Li6PS5Cl argyrodite: theory against experiment

Band gap: expt.: 3.88 eV (powder, UV-vis diffuse reflectance) | calculated: LDA 2.05 eV; LAK 2.85 eV; mTASK 4.14 eV; PBEsol 2.15 eV; r2SCAN 2.67 eV; sX-LDA 2.98 eV; HSE06 3.54 eV
Lattice constant a: expt.: 9.856 Å (argyrodite, powder); 9.859 Å (cubic argyrodite, powder, XRD); 9.84 Å (cubic) | calculated: HSE06 10.2 Å